## Ru4Al3In9 in P1, +2.4% biaxial strain in the (001) plane
r²SCAN+D3(BJ)-ATM results
energy relative to the unstrained cell: 12.17 meV/atom
mean in-plane stress, positive in tension: 3.710 GPa

## CoMo3 in Immm, ε_[001] = -0.5%, uniaxial
GGA-PBEsol results
net moment: 0.3 μB per atom

## PbTiTeO6 in P312
GGA-PBEsol results
elastic Debye temperature: 360.9 K

## L12 titanium trialuminide
PBEsol+DMFT results
largest lasting moment of a d shell in the paramagnet: 0.159 μB
largest instantaneous moment of a d shell: 1.656 μB
mass enhancement of the quasiparticles: 1.130

## ZrRuZnIn in F-43m
r2SCAN meta-GGA results
density: 8.952 g/cm³
mean distance to the nearest neighbour: 2.821 Å
lattice constant a: 6.514 Å
mean distance from the Ru site to its 8 nearest neighbours: 2.821 Å

## Al3P2As in C222
GGA-PBEsol results
energy of formation: -0.5 eV per atom

## CoAs (cobalt arsenide) in Pnma
r²SCAN+rVV10 results
density of states within about 0.4 eV of the Fermi level: 0.539 states/eV per atom

## Na4RaP2 in R-3m, ε_[1-100] = -2%, uniaxial
HSE06 hybrid DFT results
remark: without LO-TO splitting
top optical phonon: 253 cm⁻¹

## RhAl (rhodium aluminide) in Cmme
r2SCAN meta-GGA results
volume: 14 Å³ per atom

## TiNbC2 in R3m
MS2 results
remark: doubtful: it includes the strain energy of another functional's geometry
energy of formation: -0.5 eV per atom

## MoN (molybdenum mononitride) in P6_3/mmc, ε_[0001] = +0.5%, uniaxial
r²SCAN+D3(BJ) results
volume: 10 Å³ per atom
measured: unstrained MoN (P63mc): volume = 10.01 Å³/atom (diffraction)

## PtNiGe in P4/nmm
BEEF-vdW results
volume: 14 Å³ per atom

## LaSc2F3At6 in Cm
HSE06+D3(BJ) results
lowest optical phonon at the zone centre (negative if imaginary): 49.45 cm⁻¹

## CdZn3Se3Te in Cm, ε_[001] = +1.5%, uniaxial
DFT-LDA results
energy relative to the unstrained cell: 1.086 meV/atom
uniaxial stress, positive in tension: 0.949 GPa

## CuAgIn4Sn4 in Amm2
r2SCAN meta-GGA results
remark: doubtful: it relaxed to a cell whose proportions differ from the given one's by over 8%
energy of formation: 0.1 eV per atom

## Nb3Ta in Fm-3m
PET-MAD-S 1.6 (machine-learned potential) results
volume: 18 Å³ per atom

## Ba2ScTaO6 in I4/m, in the Sr2ScTaO6 lattice
PBEsol0+SOC results
calculated smallest direct gap: 5.395 eV
measured: unstrained Ba2ScTaO6 (Fm-3m): band gap = 4.66 eV (powder, diffuse reflectance)

## M'-lutetium tantalate
HSE06 hybrid DFT results
calculated band gap: 5.7 eV

## CdAt2 in R-3m
rVV10 results
lowest optical phonon at the zone centre (negative if imaginary): 35.36 cm⁻¹

## Al2Ge in P6_3/mmc
rev-vdW-DF2 results
density of states within about 0.2 eV of the Fermi level: 0.276 states/eV per atom

## CaAgAs in I4/mmm
r2SCAN meta-GGA results
density of states within about 0.2 eV of the Fermi level: 0.381 states/eV per atom

## wurtzite beryllium oxide
HSE06 hybrid DFT results
calculated band gap: 9.5 eV
measured: band gap = 10.5 eV (wurtzite, approximate value)

## Ti2PtNiGe2 in R3m
TASK results
mean electron mass: 2.79 electron masses

## RbKInF5 in Pmmm
r²SCAN+D3(BJ)-ATM results
energy of formation: -2.9 eV per atom

## Sr4N2ClI in R-3m
GGA-PBEsol results
lowest optical phonon at the zone centre (negative if imaginary): 43.31 cm⁻¹
mean electronic relative permittivity: 5.298
mean lattice thermal conductivity at 300 K: 2.671 W/(m K)
lattice thermal conductivity across the c axis at 300 K: 3.380 W/(m K)
lattice thermal conductivity along the c axis at 300 K: 1.252 W/(m K)
mean lattice thermal conductivity at 300 K with a single isotope of each element: 2.685 W/(m K)

## Al2B in P-3m1
r²SCAN+rVV10 results
volume: 12 Å³ per atom

## LaMnFeGe2 in I-4m2, on the lattice of LaMnFeSi2
LAK results
remark: doubtful: a control may not isolate what it is meant to, or may not be quite as described
net moment: 1.2 μB per atom

## Rb2TeO3 (rubidium tellurite) in P321
GGA-PBEsol results
static permittivity: 8

## Sc2S2Te in Immm, +1.5% biaxial strain in the (100) plane
DFT-LDA results
volume: 24 Å³ per atom

## NbCu2Al in P6_3/mmc
HSE06 hybrid DFT results
remark: doubtful: it includes the strain energy of another functional's geometry
energy of formation: -0.1 eV per atom

## HfZrSnS6 in P312, in the HfZrSnSe6 lattice
HSE12s results
calculated smallest direct gap: 1.618 eV

## TaNiCo3Cu in R3m
GGA-PBEsol results
bulk modulus: 235 GPa